Simulation summary

Cs2NaNiF6 [C2/m, no. 12] was studied in r²SCAN+U, where its calculated least direct gap equals 1.25 eV.
Cs2Co2O5 [R-3m, no. 166] was studied in r²SCAN+U, where its density equals 4.51 g/cm³ and its energy above competing phases equals 126 meV/atom.
Within HSE06 with spin-orbit coupling, PdS6Br2 [P-1] is found to have an excess of the least direct gap over the band gap by HSE06 with spin-orbit coupling of 0.00 eV and a narrowing of HSE06's band gap by spin-orbit coupling of 0.00 eV.
Within r²SCAN+rVV10, CsAg2Br3 [Cmcm, no. 63] is found to have an energy of formation of -1.0 eV per atom.
HfCoNi2Be2 [Cmmm, no. 65] was studied in r2SCAN, where its net moment equals 0.0 μB per atom.
Within PBE, MoMn2B2C [Cmmm, no. 65] is found to have a largest atomic moment of 1.25 μB, a magnetisation of 0.00 T, a size of the spin polarisation at Fermi level of 0.0 % and a lead of parallel spins over the best other order of -17 meV per magnetic atom.
Hf2MoGe2 [P4/mbm, no. 127] was studied in r2SCAN, where its energy of formation equals -0.7 eV per atom.
Within HSE06, NaNbS2 [P63/mmc, no. 194] is found to have a volume of 18 Å³ per atom. As measured, NaNbS2 (P63/mmc) has a volume of 17.81 Å³/atom (diffraction).